First-principles data

GGA-PBEsol gives tetragonal ZrTaCN [P4/mmm, tetragonal] a lowest Γ-point phonon frequency excluding acoustic modes (imaginary reported as negative) of 179.3 cm-1.

HSE06@PBE predicts that rhombohedral ordered ZnS0.5Te0.5 [R3m, rhombohedral] (uniaxial strain ∥ [0001]: -0.5%) has a calculated energy band gap of 1.13 eV. In experiments on unstrained ZnS0.5Te0.5 (alloy), the band gap is 2.36 eV.

PET-OMAD-S (machine-learned potential) predicts that MgZnTe2 [P-4m2] has a bulk modulus of 41 GPa.

GGA-PBEsol gives zinc blende AlAs [F-43m, cubic] (2 GPa) (remark: without LO-TO splitting) a top zone-centre optical mode of 364 cm-1. In experiments on AlAs (zinc blende, F-43m) at ambient pressure, the highest zone-centre phonon is 363 cm⁻¹ (Raman).

GGA-PBEsol gives Ti2CGe MAX phase [P63/mmc, hexagonal] (uniaxial strain ∥ [0001]: -1.5%) a calculated energy band gap of 0.00 eV. Experiment gives unstrained Ti2CGe (P63/mmc) a band gap of 0 eV (a metal, no gap).

MACE-MPA-0 (machine-learned potential) gives cubic TaWMoRh [F-43m, cubic] (remark: without LO-TO splitting) a top zone-centre optical mode of 186 cm-1.

MS2 gives tetragonal ordered Sc0.5In0.5N [P4/mmm, tetragonal] an E_form of -0.88 eV atom⁻¹.

GGA-PBE predicts that Pt3Au [Pm-3m] has an electronic density of states near the Fermi level (within about 0.4 eV) of 1.060 states/eV per atom.

PET-OMAD-S (machine-learned potential) gives half-Heusler NbCoSb a bulk modulus of 154 GPa.

r²SCAN gives tetragonal YC2 [I4/mmm] a ρλ figure of merit for basal-plane transport of 12.25 10⁻¹⁶ Ω m² and a product of resistivity and electron mean free path along the c direction of 8.027 10⁻¹⁶ Ω m².

r2SCAN+rVV10 predicts that perovskite MgCNi3 ((001) biaxial strain, ε = +2%) has a product of resistivity and electron mean free path along the c direction of 11.79 10⁻¹⁶ Ω m².

GGA-PBE gives CsCl-type RuSi [Pm-3m, cubic] (+1.5% [110] uniaxial strain, lateral dimensions fixed) (remark: without LO-TO splitting) a top zone-centre optical mode of 226 cm-1.